formula  space group  system  theory  result  expt.
TiWCu  P4/nmm  biaxially strained by +3.6% in the (110) plane  HSE  DOS within ~0.2 eV of EF 0.405 states/eV per atom  -
beta-magnesium silicide  -  uniaxial strain ∥ [001]: +2.4%  r²SCAN  cell volume per atom 21.6 Å3/atom  unstrained Mg2Si (Fm-3m): volume 21.34 Å³/atom (diffraction)